First-principles data

GGA-PBEsol predicts that face-centered cubic ruthenium has a B_0 of 343 GPa. Experimentally, Ru (P63/mmc) has a bulk modulus of 316 GPa.
MACE-MPA-0 (machine-learned potential) predicts that Mn4GaAlB4 in Cmmm has a B_0 of 211 GPa.
MACE-MPA-0 (machine-learned potential) predicts that Al1 Ga2 In1 Sb4 in P1 (ordered, space group P1, 67% unlike pairs) has a B_0 of 47 GPa.
GGA-PBE gives Cu1 I2 Na1 in P4/mmm a B_0 of 26 GPa.
r2SCAN+rVV10 predicts that β-cobalt aluminide has a B_0 of 202 GPa. As measured, CoAl (Pm-3m) has a bulk modulus of 162 GPa.
GGA-PBE gives Cl1 F2 La2 Sb1 in P4mm (constrained to the La2AsF2Cl lattice) a B_0 of 88 GPa.
GGA-PBEsol predicts that rock-salt AgCl in Fm-3m has a B_0 of 57 GPa. In experiments on AgCl (Fm-3m), the bulk modulus is 44.1 GPa.
SevenNet-0+D3(BJ) (machine-learned potential) predicts that zinc-blende ZnSe in F-43m has a B_0 of 65 GPa. In the lab, it shows a bulk modulus of 62.4 GPa.
PET-OMat-S (machine-learned potential) gives LaAgZn in P-6m2 a B_0 of 50 GPa.
LDA predicts that In4 P1 Sb3 in P-43m has a B_0 of 51 GPa.
GGA-PBEsol gives wurtzite aluminum phosphide a B_0 of 87 GPa. Experiment gives AlP (F-43m) a bulk modulus of 95 GPa.
PET-OMat-S (machine-learned potential) predicts that O2 Pb1 Se1 V1 in P4/mmm has a B_0 of 100 GPa.
optB88-vdW gives As2 In3 P1 in I-4m2 a B_0 of 51 GPa.
GGA-PBE predicts that In1 N2 Sc1 in R-3m has a B_0 of 179 GPa.
SevenNet-0 (machine-learned potential) gives Ag4 Rh1 in I4/m a B_0 of 103 GPa.
r²SCAN gives Se3 Y4 in R-3m a B_0 of 71 GPa.
MACE-MPA-0 (machine-learned potential) predicts that B2 FeRh in Pm-3m has a B_0 of 198 GPa.
PET-OMat-S (machine-learned potential) gives Li2 S2 V1 in P-4m2 a B_0 of 35 GPa.
PET-OMat-S (machine-learned potential) predicts that As1 Ga5 P4 in R3m has a B_0 of 72 GPa.
PET-MAD-S 1.6 (machine-learned potential) gives zinc-blende CdSe in F-43m a B_0 of 48 GPa. Experimentally, CdSe (P63mc) has a bulk modulus of 53 GPa.
GGA-PBEsol gives Ag2 Al1 Pd1 in F-43m a B_0 of 144 GPa.
MACE-MPA-0 (machine-learned potential) gives GdGaO3 (gadolinium orthogallate) in R3c a B_0 of 121 GPa.
PBE+D3(BJ) gives monoclinic indium monoselenide in C2/m a B_0 of 33 GPa. Experimentally, it has a bulk modulus of 44 GPa (equation-of-state fit).
r²SCAN predicts that rocksalt indium nitride has a B_0 of 186 GPa. In the lab, it shows a bulk modulus of 170 GPa.
MACE-MPA-0 (machine-learned potential) gives cubic strontium hafnate in Pm-3m (at 4.5 GPa) a B_0 of 183 GPa.
LDA predicts that GeSi3 in R-3m has a B_0 of 91 GPa.
rVV10 predicts that S4 Sb1 Ta1 in P-6m2 has a B_0 of 45 GPa.
PET-OMat-S (machine-learned potential) predicts that O8 Ti1 V3 in Pmmm has a B_0 of 224 GPa.
PET-OMat-S (machine-learned potential) predicts that Al2 Ga3 P3 Sb2 in R3m has a B_0 of 60 GPa.
Stillinger-Weber (force field) gives Cd3 Hg3 Se8 Zn2 in Cmm2 a B_0 of 56 GPa.
SevenNet-0 (machine-learned potential) predicts that InGaScAs3 in P3m1 has a B_0 of 50 GPa.
GGA-PBE predicts that CdO (cadmium oxide) in P63mc has a B_0 of 92 GPa. When CdO (halite, Fm-3m) is measured, the bulk modulus is 148 GPa (static compression).